r2SCAN-L predicts that trigonal Nb4Ta2C3 [#156] (remark: doubtful: it includes the strain energy of another functional's geometry) has a ΔEf of -0.61 eV atom⁻¹.

MS-PBEl gives Nb6CN2 [P-31m] a ΔEf of -0.78 eV atom⁻¹.

TM gives tetragonal GaPd2Sc [#123] a ΔEf of -0.76 eV atom⁻¹.

PBEsol gives rhombohedral Al2Cd3Se6 [#146] a ΔEf of -0.66 eV atom⁻¹.

PBEsol predicts that tetragonal Rh3Ga [#139] has a ΔEf of -0.33 eV atom⁻¹.

PET-OMat-S (machine-learned potential) gives Ta2MoPd [Fm-3m] a ΔEf of -0.11 eV atom⁻¹.

TPSS predicts that orthorhombic CaSr2BaO4 [#65] has a ΔEf of -2.76 eV atom⁻¹.

PET-OMAD-S (machine-learned potential) gives Au2HgSnSSe3 [Cm] a ΔEf of -0.10 eV atom⁻¹.

LDA predicts that rhombohedral Li2RbSbBr6 [#148] has a ΔEf of -1.50 eV atom⁻¹.

BEEF-vdW predicts that orthorhombic BAl3P3As [#25] has a ΔEf of -0.34 eV atom⁻¹.

r2SCAN+SOC predicts that triclinic MgLi2GeSeS3 [#1] has a ΔEf of -1.18 eV atom⁻¹.

RPA@r2SCAN gives MgHfIrGa [F-43m] a ΔEf of -0.53 eV atom⁻¹.

MS-PBEl gives hexagonal SnLiBa [#194] (remark: doubtful: it includes the strain energy of another functional's geometry) a ΔEf of -0.46 eV atom⁻¹.

HSE06 gives BaSi2 [P63mc] (remark: doubtful: it includes the strain energy of another functional's geometry) a ΔEf of -0.32 eV atom⁻¹. Experimentally, BaSi2 (Pnma) has a formation enthalpy of -140 kJ/mol (powder, Knudsen effusion vapour pressures).

r²SCAN gives orthorhombic Ti3VC4 [#65] a ΔEf of -0.94 eV atom⁻¹.

HSE06 predicts that monoclinic AlGaB2As4 [#6] has a ΔEf of -0.08 eV atom⁻¹.

PBEsol+D3(BJ) gives trigonal SrSiSO6 [#149] a ΔEf of -2.29 eV atom⁻¹.

PBEsol predicts that Lu2ZrRh [P4/mmm] has a ΔEf of -0.40 eV atom⁻¹.

optB88-vdW predicts that hexagonal ZrTi5 [#189] (remark: doubtful: it includes the strain energy of another functional's geometry) has a ΔEf of 0.03 eV atom⁻¹.

LDA predicts that cubic InAu2Ca [#225] (remark: doubtful: it includes the strain energy of another functional's geometry) has a ΔEf of -0.60 eV atom⁻¹.

r2SCAN+D4 predicts that monoclinic Ga3AlPAsSb2 [#6] has a ΔEf of -0.31 eV atom⁻¹.

r²SCAN gives Ba2PbS3 [P-3m1] a ΔEf of -1.85 eV atom⁻¹.

r²SCAN predicts that defect chalcopyrite In2ZnSe4 has a ΔEf of -0.76 eV atom⁻¹.

vdW-DF-cx predicts that trigonal Zn2MgF6 [#162] has a ΔEf of -2.86 eV atom⁻¹.